Calculated properties

Within rev-vdW-DF2, GaAlBP3 (space group #8) is found to have a density of states N(E) averaged over approximately EF ± 0.4 eV of 0.187 states/eV per atom. Si5GeN8 (space group Pm) (+1.5% uniaxial strain along [100], other dimensions held) was studied in DFT (PBEsol) (remark: doubtful), where its E_strained − E_unstrained equals 2.688 meV atom⁻¹. Within SevenNet-l3i5+D3(BJ) (machine-learned potential), MgCd2HgSe4 (space group #8) is found to have a lowest optical phonon frequency at Γ (imaginary shown as negative) of 23.49 cm-1. SrCaFe4O8 (space group #44) was studied in PBE+U, where its magnetic moment per atom equals 0.0 Bohr magnetons per atom. Within PBE+D4, Sb2S3 (space group C2/m) is found to have a volume per atom of 24 A^3/atom. In the lab, Sb2S3 (Pnma) shows a volume of 24.30 Å³/atom (diffraction). Within DFT-LDA, VSn2S2Se4 (space group #8) (+2.25% biaxial strain in the (001) plane) is found to have a magnetic moment per atom of 0.1 Bohr magnetons per atom. Within GFN1-xTB (tight binding), Ga2PAs (space group #156) (+1.6% biaxial strain in the (0001) plane) is found to have an E_strained − E_unstrained of 5.107 meV atom⁻¹ and an average in-plane stress (σxx + σyy)/2 (tensile > 0) of 2.142 GPa. Si4GeC3 (space group #8) (+1.5% uniaxial strain along [010], other dimensions held) was studied in revPBE, where its density of states N(E) averaged over approximately EF ± 0.2 eV equals 0.109 states/eV per atom. InGa4Sb5 (space group #119) was studied in PET-OMAD-S+D3(BJ) (machine-learned potential) (remark: without LO-TO splitting), where its top zone-centre optical mode equals 224 cm-1. Cd2STe (space group #156) (+4.5% biaxial strain in the (0001) plane) was studied in Stillinger-Weber (force field), where its volume per atom equals 31 A^3/atom. ScGa2AlN4 (space group Cmm2) was studied in DFT (PBE), where its ρ equals 5.573 g/cm3, its mean distance to the closest neighbouring atom equals 2.067 Å, its unit-cell edge length a equals 4.373 Å, its b-axis length equals 12.87 Å and its c equals 8.492 Å. Ti3VNi2 (space group Fd-3m) was studied in DFT (PBE), where its volume per atom equals 14 A^3/atom.